First-principles data

| Compound | Space group | System | Method | Remark | Result | observed |
|---|---|---|---|---|---|---|
| VFeAl4 | P4/mmm | - | r²SCAN | - | cell volume per atom 14 Å3/atom | - |
| Ge3Te2Se6 | Cccm | - | r2SCAN+rVV10 | - | difference in reflectivity between polarization directions at a wavelength of 555 nm 14 points | - |
| HfPd8 | I4/mmm | - | Ziman's formula (on r2SCAN's electron-phonon coupling, with PBEsol's spin-orbit correction) | - | d ln ρe-ph/dT at T = 300 K (r2SCAN, SOC-corrected where applicable) 0.354 % per K | - |
| SrV2O6 | Pnma | (001) surface | r²SCAN | - | surface energy 0.5 J m-2 | - |
| Ba2BiAlTe3Se2 | Pnma | - | r²SCAN | - | shear elastic modulus 14 GPa; tensile modulus 36 GPa | - |
| K2MnV2O7 | P-421m | temperature: 300 | Boltzmann equation in the hybrid HSE06 | - | mean relative phonon linewidth at 300 K (BTE, HSE06) 8.91 % | - |
| TlAgBi2SnSe2S3 | R3m | - | HSE | - | calculated direct band gap 0.47 eV | - |
| (10-14) MgSi(BO3)2 surface | R-3 | - | r²SCAN | - | surface energy 1.0 J m-2 | - |
| Hf2Te3 | P63/mmc | - | rev-vdW-DF2 | - | net magnetization 0.0 μB/atom | - |
| CoRuSi2 | R3 | - | r²SCAN | - | enthalpy of formation -0.6 eV atom⁻¹ | - |
| lithium metasilicate | Cmc21 | - | HSE | - | calculated band gap Eg 7.2 eV | - |
| ScSbSe3 | Pnma | - | r2SCAN+D4 | - | density ρ 5.08 g cm⁻³ | - |
| NaCu3Ge2O6 | C2/m | temperature: 300 | Boltzmann equation in PET-MAD, on a structure that the potential relaxed and DFT didn't | - | isotropic average of the lattice thermal conductivity κl at 300 K from MLP-based BTE calculations 16.42 W/(m·K); MLIP-BTE lattice thermal conductivity κL in the best-conducting direction at 300 K 25.26 W/(m·K); lowest principal lattice thermal conductivity (LTC) at 300 K from a phonon BTE calculation with a machine learning potential (MLP) 11.15 W/(m·K); ratio of maximum to minimum directional lattice thermal conductivity at 300 K from the Boltzmann transport equation with a machine learning interatomic potential 2.27; average lattice thermal conductivity without isotope scattering at 300 K from the Boltzmann transport equation with a machine-learned interatomic potential 16.82 W/(m·K); mean relative phonon linewidth at 300 K (BTE, machine-learning potential) 2.00 % | - |
| Sr2La3Nb3O14 | C2 | gap: HSE06, wavelength: 193, period: 100, width: 30, height: 150 | Meep, on r2SCAN with the gap of HSE06 | - | wire-grid polarizer extinction ratio at 193 nm 39.2 dB; transmission of the wire grid at 193 nm 26 % | - |
| GaAsSe | R-3m | - | r2SCAN+rVV10 | - | density ρ 4.96 g cm⁻³; formation energy ΔEcp relative to the most competing phases 55 meV/atom; cohesive energy 3.36 eV atom⁻¹ | - |
| silver(II) oxide | P42/mmc | - | HSE | - | calculated band gap Eg 0.0 eV | AgO (P21/c): band gap = 1.1 eV (upper end of a quoted experimental range) |
| Cu5S2Cl3 | Cm | - | r²SCAN | - | net magnetization 0.0 μB/atom | - |
| (01-18) germanium dibromide surface | R-3m | - | r2SCAN+D4 | perhaps lowered by a distortion | surface energy 0.1 J m-2 | - |
| FeCr3O6 | R3 | - | r2SCAN+U | - | bulk modulus 230 GPa | - |
| tetragonal WSi2 | I4/mmm | spin-orbit: if heavy | the Boltzmann equation for a metal (r2SCAN, scaled by Ziman's formula, with PBEsol's spin-orbit correction) | - | phonon-limited resistivity at 77 K from the Ziman formula (r2SCAN, including any spin-orbit correction) 1.03 μΩ-cm | - |
| Be10O7N2 | R3m | - | r²SCAN | - | calculated band gap Eg 5.0 eV | - |
| La2In2BiSb3 | Pm | - | r2SCAN+rVV10 | - | bulk modulus 57 GPa | - |
| Ag2InGaTe2Se2 | C2 | temperature: 900, bands: hse06, carriers: holes, doping: 19 | perturbation theory (r2SCAN) | - | optical dielectric constant (AMSET input) 8.9 | - |
| titanium silicon carbide | P63/mmc | - | r²SCAN | - | electron-phonon resistivity at 300 K 19 μΩ-cm | resistivity = 22.2 μΩ cm (ceramic) |